{"formula": "Ag2ZnIn", "sg": "Fmmm, orthorhombic", "xc": "r²SCAN", "volume [Å³/atom]": 17.8}
{"formula": "Al2WO6", "sg": "P-31m, trigonal", "xc": "r2SCAN+D3(BJ)-ATM", "formation energy [eV/atom]": -2.86}
{"formula": "ZnCdSn2P2As2", "sg": "C2, monoclinic", "xc": "r²SCAN", "volume [Å³/atom]": 25.4}
{"formula": "TaWSe2Te2", "sg": "P3m1", "xc": "LDA+SOC", "density of states within about 0.2 eV of the Fermi level [states/eV per atom]": 0.476}
{"formula": "HfPt3S8", "sg": "P-3m1, trigonal", "case": "(0001) biaxial strain, ε = +1.5%", "xc": "HSE06+D3(BJ)", "remark": "without LO-TO splitting", "highest zone-center phonon [cm-1]": 363}
{"formula": "Zr4Fe2Pd2Bi3Sb", "sg": "C2, monoclinic", "case": "lattice fixed to that of Zr4Fe2Ni2Bi3Sb", "xc": "HSE06", "remark": "without LO-TO splitting", "highest zone-center phonon [cm-1]": 269}
{"formula": "wurtzite AlN", "sg": "P63mc", "case": "-2.4% biaxial strain in the (10-10) plane", "xc": "TPSSh", "computed band gap [eV]": 5.24, "lab value": "unstrained AlN (wurtzite, P63mc): band gap 5.9 eV (300 K)"}
{"formula": "Ni8AgAu", "sg": "P2/m", "xc": "HSE06", "remark": "doubtful: the cell isn't fully relaxed", "formation energy [eV/atom]": 0.01}
{"formula": "monoclinic HfO2", "sg": "P21/c", "xc": "PET-OMAD-S (machine-learned potential)", "remark": "without LO-TO splitting", "highest zone-center phonon [cm-1]": 751, "lab value": "highest zone-centre phonon 773 cm⁻¹ (Raman scattering)"}
{"formula": "ScGaAl2N4", "sg": "Cm, monoclinic", "xc": "r²SCAN", "lattice constant a [Å]": 11.77, "lattice constant b [Å]": 3.223, "lattice constant c [Å]": 5.582, "density [g/cm³]": 4.002, "mean distance to the nearest neighbour [Å]": 1.919, "β of the conventional cell [°]": 118.3}
{"formula": "post-perovskite magnesium metagermanate", "case": "uniaxial [010] strain of +2.25%, laterally clamped", "xc": "PBEsol", "lowest optical phonon at the zone centre (negative if imaginary) [cm⁻¹]": 110.8, "mean electronic relative permittivity": 4.053, "long-wavelength refractive index (mean over directions)": 2.013, "lab value": "unstrained MgGeO3 (phase not stated): refractive index 1.741 (at 589 nm, least principal value)"}
{"formula": "ZrMo3N2", "sg": "Amm2, orthorhombic", "xc": "HSE06", "computed band gap [eV]": 0.00}
{"formula": "Li3VTe4", "sg": "P-43m", "xc": "HSE06", "formation energy [eV/atom]": -0.73}
{"formula": "K2ScCl5", "sg": "P4/mmm, tetragonal", "xc": "WC", "volume [Å³/atom]": 30.7}
{"formula": "chalcopyrite zinc germanium arsenide", "sg": "I-42d, tetragonal", "case": "uniaxial [100] strain of -3%, laterally clamped", "xc": "evGW0@r2SCAN", "computed smallest direct gap [eV]": 1.325, "lab value": "unstrained ZnGeAs2 (I-42d): band gap 1.16 eV (thermal gap, extrapolated to 0 K, conductivity)"}
{"formula": "BeZnSTe", "sg": "R3m, rhombohedral", "xc": "mBEEF", "volume [Å³/atom]": 21.3}
{"formula": "rubidium aluminate", "sg": "I-42d, tetragonal", "xc": "MACE-MPA-0 (machine-learned potential)", "shear modulus (Hill average) [GPa]": 30.08, "Young's modulus (Hill average) [GPa]": 78.86, "elastic constant C11 [GPa]": 147.8, "elastic constant C12 [GPa]": 17.34, "elastic constant C13 [GPa]": 54.29, "elastic constant C33 [GPa]": 84.13}
{"formula": "magnesium oxide", "sg": "R-3m, rhombohedral", "xc": "PBEsol", "lowest optical phonon at the zone centre (negative if imaginary) [cm⁻¹]": 58.06, "mean lattice thermal conductivity at 300 K [W/(m K)]": 19.20, "lattice thermal conductivity across the c axis at 300 K [W/(m K)]": 21.64, "lattice thermal conductivity along the c axis at 300 K [W/(m K)]": 14.32, "mean lattice thermal conductivity at 300 K with a single isotope of each element [W/(m K)]": 20.86, "lab value": "MgO (Fm-3m): thermal conductivity 60 W/(m K) (295 K), thermal conductivity 38 W/(m K) (ceramic, 298 K); MgO (magnesia, Fm-3m): thermal conductivity 37 W/(m K) (298 K)"}
{"formula": "TiGeO4", "sg": "I-4m2", "case": "-3.6% biaxial strain in the (110) plane", "xc": "SevenNet-l3i5 (machine-learned potential)", "remark": "without LO-TO splitting", "highest zone-center phonon [cm-1]": 705}
{"formula": "MnCoRuSn", "sg": "Pmmm", "xc": "PBEsol+SOC", "magnetic moment [μB/atom]": 1.01}
{"formula": "Sr2ScAuO6", "sg": "Fm-3m", "xc": "PBEsol", "shear modulus (Hill average) [GPa]": 86.16, "Young's modulus (Hill average) [GPa]": 218.4, "elastic constant C11 [GPa]": 312.1, "elastic constant C12 [GPa]": 79.13, "elastic constant C44 [GPa]": 70.29}
{"formula": "BaMg2O3", "sg": "P-3m1, trigonal", "xc": "PBEsol", "electron effective mass [m_e]": 0.58}
{"formula": "tantala", "sg": "C2/m, monoclinic", "case": "(100) biaxial strain, ε = -1%", "xc": "PBEsol", "computed smallest direct gap [eV]": 3.393, "lab value": "unstrained Ta2O5 (Amm2): band gap 4.0 eV (powder, diffuse reflectance)"}
{"formula": "Li4Ta3NbO12", "sg": "Im-3m", "xc": "HISS", "computed smallest direct gap [eV]": 4.315}